r2SCAN gives intermetallic Re₂Ru₃Os₂Ir₅ in Pm a bulk elastic modulus of 388 GPa. r2SCAN predicts that AlBe₄O₄N in P3m1 has a bulk elastic modulus of 228 GPa. r2SCAN predicts that intermetallic ThNiSn in F-43m has a bulk elastic modulus of 105 GPa. r2SCAN+U predicts that NiAl3O6 in P1 has a bulk elastic modulus of 240 GPa. r2SCAN gives NbFeAgLiO₅ in C2 a bulk elastic modulus of 110 GPa. r2SCAN+rVV10 gives Cd₃SeS₂ in Cmc2₁ a bulk elastic modulus of 60 GPa. r2SCAN gives Re2Si in Cmcm a bulk elastic modulus of 332 GPa. r2SCAN+rVV10 gives PbCd5O2(OH)6F4 in P1 a bulk elastic modulus of 99 GPa. r2SCAN gives LuScFe8B2 in P6/mmm a bulk elastic modulus of 162 GPa. PBEsol gives sodium calcium manganese silicide (NaCa₃Mn₈Si₈) in P4/mmm a bulk elastic modulus of 100 GPa. r2SCAN gives intermetallic YZn₂ in Imma a bulk elastic modulus of 73 GPa. r2SCAN gives molybdenum chromium phosphide (MoCrP₂) in P-6m2 a bulk elastic modulus of 94 GPa. r2SCAN+rVV10 gives NiZnAs in F-43m a bulk elastic modulus of 120 GPa. PBEsol predicts that niobium vanadium manganese hydride (NbVMnH) in C2/m has a bulk elastic modulus of 198 GPa. r2SCAN predicts that iron nickel germanide (FeNi₃Ge₄) in R3 has a bulk elastic modulus of 136 GPa. r2SCAN predicts that K₂Hg₂O₄ in Cmmm has a bulk elastic modulus of 36 GPa. r2SCAN gives scandium cobalt hydride (Sc₂Co₄H) in R3m a bulk elastic modulus of 138 GPa. PBEsol gives intermetallic Zr₂Mn₃Ga in P6₃/mmc a bulk elastic modulus of 186 GPa. r2SCAN predicts that calcium lanthanum cobalt nitride (Ca₃LaCo₄N₄) in P-42m has a bulk elastic modulus of 108 GPa. r2SCAN gives Fe₂AsSe₃ in Pm a bulk elastic modulus of 116 GPa. r2SCAN predicts that strontium rhodium oxide (Sr₂RhO₅) in P2₁2₁2₁ has a bulk elastic modulus of 91 GPa. r2SCAN+rVV10 predicts that vanadium diselenide (VSe₂) in Pa-3 has a bulk elastic modulus of 82 GPa. Measurements on VSe2 (1T trigonal, P-3m1) find a bulk modulus of 46.5 GPa (300 K, high-pressure powder x-ray diffraction). r2SCAN gives scandium osmium oxide (ScOsO₄) in P-42₁m a bulk elastic modulus of 225 GPa. r2SCAN gives CaMnO3 in Pnma a bulk elastic modulus of 199 GPa. In the lab, CaMnO3 (Pnma) shows a bulk modulus of 154.4 GPa (orthorhombic perovskite, powder, energy-dispersive XRD under pressure).